crystal  space group  system  functional  remark  result  measured
CdZnF4  I41/a, No. 88  -  PBE  -  atomic volume 13 A^3/atom  -
NbFeCo3Cu3  P-4m2, No. 115  -2.4% uniaxial strain along [001]  PBEsol  -  atomic volume 11 A^3/atom  -
InSn  P63/mmc, No. 194  -  PBEsol  -  atomic volume 28 A^3/atom  -
ScInGa2O6  R3  -  PBE  -  theoretical E_g^dir 2.687 eV  -
Na3Fe3MnO8  R-3m, No. 166  -  PBE+U  -  net magnetization 0.8 μ_B/atom  -
TaReB  Fmmm  -  MACE-MPA-0 (machine-learned potential)  -  lowest zone-center optical phonon frequency (negative if imaginary) -108.3 cm-1  -
CoNi3Ge2Si2  Pm, No. 6  -  r2SCAN  -  density of states within about 0.2 eV of the Fermi energy 0.281 states/eV per atom  -
Pb3HfZr2Se9  P3m1, No. 156  at 4 GPa  r2SCAN  -  theoretical E_g^dir 0.638 eV  -
Pb2Si3CGe4  R3m, No. 160  -  PBEsol  -  atomic volume 22 A^3/atom  -
PtCuAl4  Cmmm, No. 65  at 6 GPa  PBEsol  -  density of states within about 0.2 eV of the Fermi energy 0.324 states/eV per atom  -
Li2AuBi  F-43m, No. 216  at 7.5 GPa  PBEsol  -  atomic volume 17 A^3/atom  Li2AuBi (F-43m) at ambient pressure: volume 18.38 Å³/atom (diffraction)
In2GaAlSb4  Cm  -  revTPSS  doubtful: the gap is so narrow that the bands may be crossed or inverted  theoretical E_g^dir 0.143 eV  -
HfVAsP  Imm2, No. 44  -  PET-OMat-S (machine-learned potential)  -  lowest zone-center optical phonon frequency (negative if imaginary) 136.6 cm-1  -
PbSnSbCl  Amm2  -  AM05  -  formation enthalpy -0.3 eV per atom  -
2H-ScCuO2  P63/mmc  +0.8% biaxial strain in the (0001) plane  PBE  -  lowest zone-center optical phonon frequency (negative if imaginary) 52.03 cm-1; relative permittivity ε_r (electronic contribution, averaged over directions) 5.832  -
beta-copper(II) selenide  -  +2.25% uniaxial strain along [001]  r2SCAN  -  density of states within about 0.4 eV of the Fermi energy 0.332 states/eV per atom; E_strain 3.325 meV atom⁻¹; axial stress under uniaxial loading (tensile positive) 2.435 GPa  -